Calculations on Sr2ZrTiO6 (P4mm) with r2SCAN+rVV10 yield a theoretical Eg (direct) of 2.718 eV.
With HSE06@PBE, we obtain for Zn2SnGeO6 (R3) a theoretical Eg (direct) of 3.831 eV.
Calculations on monoclinic InSe (C2/m) with HSE06@PBE yield a theoretical Eg (direct) of 1.835 eV. When InSe (layered) is measured, the smallest direct gap is 1.42 eV (optical).
Calculations on HfTiO4 (Pc) (on the lattice of HfZrO4) with WC yield a theoretical Eg (direct) of 2.843 eV.
Calculations on 15R-silicon carbide (R3m) with PBE0 yield a theoretical Eg (direct) of 5.028 eV. In the lab, SiC (3C, F-43m) shows a smallest direct gap of 6.0 eV (298 K).
Calculations on ZrSnS3Se (P3m1) with rev-vdW-DF2 yield a theoretical Eg (direct) of 1.221 eV.
With PBEsol, we obtain for InGaAl2O6 (R3) (uniaxial strain ∥ [0001]: -2%) a theoretical Eg (direct) of 3.414 eV.
Calculations on LiHNb2O6 (R3) (at 1.5 GPa) with HSE06 yield a theoretical Eg (direct) of 4.674 eV.
With LAK, we obtain for HfTi3O8 (P2/m) (-1% (001) biaxial strain) a theoretical Eg (direct) of 2.613 eV.
With HSE06@PBE, we obtain for YAlO3 (R-3c) (+0.5% uniaxial strain along [0001]) a theoretical Eg (direct) of 7.091 eV.
Calculations on fluorite-type magnesium fluoride with PBEsol yield a theoretical Eg (direct) of 6.960 eV. Experimentally, MgF2 (P42/mnm) has a band gap of 12.2 eV.
Calculations on rock-salt cesium chloride with GW (G₀W₀@PBE) yield a theoretical Eg (direct) of 7.584 eV. Measurements on CsCl (Pm-3m) find a band gap of 8.1 eV.
With HSE06, we obtain for pyrochlore silver tantalate (Fd-3m) a theoretical Eg (direct) of 3.175 eV.
Calculations on WMoS2Se2 (Pm) with HSE06@PBE yield a theoretical Eg (direct) of 1.618 eV. In the lab, WMoS2Se2 (alloy, P63/mmc) shows an optical gap of 1.74 eV (nanostructure, UV-Vis absorbance).
Calculations on LaScAl2O6 (R32) with PBE yield a theoretical Eg (direct) of 3.776 eV.
With GLLB-SC, we obtain for h-BN (P63/mmc) (-1.5% biaxial strain in the (0001) plane) a theoretical Eg (direct) of 6.527 eV. In the lab, BN (hexagonal (h-BN), P63/mmc) shows a smallest direct gap of 6.45 eV (film, doped, 300 K, photocurrent excitation spectroscopy).